Computed values

| crystal | symmetry | case | theory | remark | result | experiment |
|---|---|---|---|---|---|---|
| Cd2Zr3O8 | C2/m | +1% biaxial strain in the (010) plane | PBEsol | - | volume 14.3 A^3/atom | - |
| C<sub>5</sub>H<sub>9</sub>Cl<sub>4</sub>Hg<sub>2</sub>NO<sub>2</sub> | P1, no. 1 | - | HSE06+D3 | - | computed minimum vertical band gap 4.661 eV | - |
| MgBi2Te4 | R-3m | - | optPBE-vdW | - | formation energy from the elements -0.42 eV per atom | - |
| PbNi<sub>2</sub>F<sub>6</sub> | P-31m, no. 162 | - | r2SCAN+rVV10 | doubtful: it includes the strain energy of another functional's geometry | formation energy from the elements -2.40 eV per atom | - |
| Ti<sub>3</sub>Ir<sub>2</sub>Cu | P-3m1, no. 164 | - | BLYP | doubtful: it includes the strain energy of another functional's geometry | formation energy from the elements -0.69 eV per atom | - |
| Ru6Zn5P | Immm | - | r²SCAN | - | density of states within about 0.4 eV of the Fermi energy 1.006 states/eV per atom | - |
| CaSnCl<sub>6</sub> | P312, no. 149 | - | WC | - | volume 25.9 A^3/atom | - |
| TcAuF<sub>6</sub> | R-3, no. 148 | - | r²SCAN | doubtful: the average over energy may be far from the value at the Fermi level itself, and can even change the other way | density of states within about 0.2 eV of the Fermi energy 1.449 states/eV per atom | - |
| Hf<sub>3</sub>TaNi<sub>4</sub> | P4/mmm, no. 123 | - | TM | doubtful: it includes the strain energy of another functional's geometry | formation energy from the elements -0.30 eV per atom | - |
| Sr3PbSn2O9 | P-3m1 | at 8 GPa | HSE06 | - | computed minimum vertical band gap 2.873 eV | - |
| Na<sub>2</sub>AlBO<sub>4</sub> | I-4, no. 82 | - | HSE06 | - | volume 10.3 A^3/atom | - |
| Ta<sub>2</sub>W<sub>2</sub>Ru | I4/mmm, no. 139 | - | LDA | - | density of states within about 0.2 eV of the Fermi energy 0.757 states/eV per atom | - |
| Mn<sub>5</sub>Co<sub>6</sub>Ga | Cmmm, no. 65 | - | r²SCAN | - | density of states within about 0.4 eV of the Fermi energy 0.759 states/eV per atom; spin polarization near the Fermi level 46.79 %; polycrystalline shear modulus in the Voigt-Reuss-Hill approximation 120.3 GPa; E<sub>VRH</sub> 300.7 GPa; highest spin moment of any atom 3.065 Bohr magnetons; ν (Hill average) 0.250 | - |
| Pt5Ni4Cu | P4/mmm | - | PBEsol | - | computed energy band gap 0.00 eV | - |
| ordered AlP<sub>0.5</sub>As<sub>0.5</sub> | Pmn2<sub>1</sub>, no. 31 | - | PBEsol | - | formation energy from the elements -0.50 eV per atom | - |
| C<sub>4</sub>OS<sub>5</sub> | Pc, no. 7 | P = 2 GPa | r2SCAN+D3(BJ)-ATM+SOC | - | volume 16.2 A^3/atom | C4OS5 (Pc) at ambient pressure: volume = 18.66 Å³/atom (294 K, diffraction) |
| LaAuO<sub>3</sub> | Ama2, no. 40 | - | r²SCAN | doubtful | m<sub>e</sub>* 2.72 m_e | - |
| ZnMoN2 | P-3m1 | - | HISS | - | computed energy band gap 0.00 eV | - |
| MgCdZnTe3 | P63mc | - | r²SCAN | - | formation energy from the elements -0.71 eV per atom | - |
| V<sub>3</sub>NiCo<sub>4</sub>Si<sub>4</sub> | Pm, no. 6 | - | r²SCAN | doubtful | net spin moment 0.28 μB/atom | - |
| chalcopyrite CdSnP2 | I-42d | +1.8% shear strain between [110] and [001] | r²SCAN | - | computed energy band gap 0.76 eV | unstrained CdSnP2 (chalcopyrite, I-42d): band gap = 1.17 eV (298 K, direct) |
| CuGa<sub>3</sub> | P4<sub>2</sub>/mnm, no. 136 | - | HSE06 | - | formation energy from the elements 0.08 eV per atom | - |
| ScGe<sub>2</sub> | Cmcm, no. 63 | biaxially strained by -2.4% in the (001) plane, cell otherwise fixed | HSE06 | - | computed energy band gap 0.00 eV | unstrained ScGe2 (Cmcm): band gap = 0 eV (a metal, no gap) |
| TiCu<sub>4</sub>Al<sub>3</sub> | P4/mmm, no. 123 | - | mBEEF | doubtful: it includes the strain energy of another functional's geometry | formation energy from the elements -0.26 eV per atom | - |